DFT results

Nb$_{3}$SiC (Cmcm) by r²SCAN -> V/N 14.4 A^3/atom
Pb$_{3}$Ca$_{9}$O$_{2}$ (P$\bar{3}$m1), (10$\bar{1}$0) face by r²SCAN -> surface energy 0.80 J m-2
UCr$_{2}$O$_{6}$ (P$\bar{3}$1m), (10$\bar{1}$1) face by r²SCAN -> surface energy 1.43 J m-2
antifluorite Mg2Ge (Fm-3m) by harmonic phonons in HSE06 (as a correction to r2SCAN's) -> ⟨ω$_{ph}$⟩ (HSE06) 194 cm⁻¹, HSE06 zero-point energy 36.0 meV atom⁻¹, minimum phonon frequency over cell-doubling q-points from HSE06 (negative values denote imaginary frequencies) 89 cm⁻¹, upper limit of the phonon spectrum calculated with HSE06 340 cm⁻¹, one-dimensional root-mean-square displacement of germanium at 0 K (HSE06) 0.0423 Å, average Ge force constant calculated with the HSE06 hybrid functional 109 N/m
Nb$_{3}$Te$_{2}$ (I4/mmm) by r²SCAN -> density 7.60 g cm⁻³, energy above the convex hull of competing phases 2 meV atom⁻¹, crystal binding energy relative to isolated atoms 5.18 eV atom⁻¹, density of states at the Fermi energy 0.50 per eV per atom
V$_{3}$K$_{3}$O$_{8}$ (P$\bar{3}$m1), gap: HSE06, wavelength: 589, thickness: 500 by r2SCAN+U with independent particles and HSE06's gap, where absorption reaches 1 per μm -> optical absorption edge taken at α = 1 μm⁻¹ 2.92 eV
GaOs (Pm$\bar{3}$m), (110) face by r²SCAN -> work function Φ 5.09 eV
AlCaGe$_{2}$ (P$\bar{3}$m1) by linear response in r2SCAN -> λ$_{ep}$ 0.13
SnAgLa$_{3}$S$_{7}$ (P6$_{3}$) by HSE06+D3 -> calculated lowest direct bandgap 3.08 eV, density 5.33 g cm⁻³, energy above the convex hull of competing phases 2 meV atom⁻¹ [experiment: density = 5.158 g/cm³ (hexagonal, calculated from lattice parameters)]
Ni$_{5}$Co$_{3}$ (Cmmm) by r2SCAN, from the optical spectrum -> Drude plasma energy ħω_p 6.77 eV
InZn$_{5}$Ti$_{6}$ (P4/mmm) by r²SCAN -> V/N 15.8 A^3/atom
Ag$_{3}$Pm$_{5}$ (I4/mcm) by r²SCAN -> formation energy per atom -0.17 eV atom⁻¹
Cs2MgS2 (Ibam) by first-order quasi-harmonic phonons in HSE06 (with r2SCAN's k-mesh correction) -> fraction of the positive contribution to thermal expansion canceled by modes with negative Grüneisen parameters at 300 K (HSE06) 0.00 %
bismuth nickel oxide (BiNiO$_{3}$) (P2$_{1}$/c) by r2SCAN+rVV10 (remark: the magnetic order is undecided) -> largest local moment 1.36 Bohr magnetons, volume magnetization μ$_{0M}$ 0.21 T, magnitude of the spin polarization at the Fermi level 24 %, energy of the lowest non-ferromagnetic order relative to the ferromagnetic state 3 meV per magnetic atom [experiment: BiNiO3 (P-1): ordered moment = 1.76 μB (for Ni, 5 K, neutron powder diffraction)]
Ra5Nb4O15 (P-3m1) by r2SCAN, harmonic -> min ω$_{opt}$(Γ) (r2SCAN, < 0 if imaginary) 36 cm⁻¹, highest Γ-point phonon frequency without LO-TO splitting (r2SCAN) 843 cm⁻¹, lowest cell-doubling phonon frequency (r2SCAN, negative if imaginary) 25 cm⁻¹, phonon ω$_{min}$ (r2SCAN, negative if imaginary, else 0) 0 cm⁻¹, highest frequency in the r²SCAN phonon dispersion 849 cm⁻¹, r²SCAN mean phonon frequency 301 cm⁻¹
GaY$_{3}$O$_{6}$ (Cmc2$_{1}$) by r2SCAN for the defects, against the other code's G0W0 band edges -> E$_{CBM}$(G0W0) − E$_{F}$ at the n-type doping limit 0.91 eV
AlRh$_{4}$Sc$_{3}$ (P4/mmm) by r²SCAN -> density 7.61 g cm⁻³, energy above the convex hull of competing phases 23 meV atom⁻¹, crystal binding energy relative to isolated atoms 5.77 eV atom⁻¹, density of states at the Fermi energy 0.26 per eV per atom
3C-gallium monophosphide by r2SCAN, quasi-harmonic to first order -> mean linear thermal expansion coefficient at 300 K from r2SCAN 5.2 10⁻⁶/K, linear thermal expansivity α averaged from 300 K to 1000 K using the r2SCAN meta-GGA 6.1 10⁻⁶/K, average Grüneisen parameter at 300 K (r2SCAN) 0.76, α$_{V}$ B$_{T}$ (300 K, r²SCAN) 1.36 MPa/K, linear thermal expansion coefficient along the a axis at 300 K (r2SCAN) 5.2 10⁻⁶/K, linear thermal expansion coefficient along the b axis at 300 K (r2SCAN) 5.2 10⁻⁶/K [experiment: linear thermal expansion coefficient = 5.3 10⁻⁶/K (cubic), Grüneisen parameter = 0.76 (high-temperature value, thermal expansion), linear thermal expansion coefficient = 4.65 10⁻⁶/K (295 K)]
Ni$_{4}$ZrAs$_{2}$ (P4$_{2}$/mnm), (201) face by r²SCAN -> surface energy 1.63 J m-2
La$_{4}$P$_{2}$Br$_{3}$ (P$\bar{3}$m1) by linear response in r2SCAN -> λ$_{ep}$ 0.39
Ho4BS3 (R-3m) by LDA (remark: 4f moments left out; the magnetic order is undecided) -> net spin moment 0.03 μ_B/atom
RuBaO$_{4}$ (I4$_{1}$/a) by r²SCAN -> V/N 16.7 A^3/atom
MoMg$_{3}$N$_{4}$ (Pmn2$_{1}$) by DD-r2SCANH with spin-orbit coupling -> calculated band gap 4.91 eV
SnCe$_{3}$ (Pm$\bar{3}$m), (111) face by r²SCAN -> work function Φ 3.15 eV
Ni$_{2}$CaGe$_{2}$ (I4/mmm) by phonons alone in r2SCAN, at 300 K -> r2SCAN electron mean free path at 300 K, including any spin-orbit correction 6.1 nm, ρ$_{ph}$(300 K) 18.30 uOhm cm
trirutile zinc antimonate by G0W0 with spin-orbit coupling -> calculated band gap 3.24 eV [experiment: band gap = 3.31 eV (single crystal, 295 K, UV-vis absorption edge)]
CrAl$_{3}$Zn$_{2}$O$_{8}$ (R$\bar{3}$m) by r2SCAN+U -> G-modulus 104 GPa, Young's modulus (Y) 268 GPa
CrGaMgO$_{4}$ (P4$_{1}$22) by r2SCAN+U -> V/N 10.1 A^3/atom
La3Al11 (Immm) by r²SCAN -> formation energy per atom -0.41 eV atom⁻¹ [experiment: formation enthalpy = -574 kJ/mol (give or take 0.021, by direct calorimetry)]
Ti6Al2H (Fm-3m) by r²SCAN -> V/N 14.8 A^3/atom
Al$_{2}$SiSe (I$\bar{4}$2d), (110) face by r2SCAN+rVV10 -> surface energy 0.90 J m-2
GaPSe$_{2}$S$_{2}$ (P222) by HSEsol -> formation energy per atom -0.40 eV atom⁻¹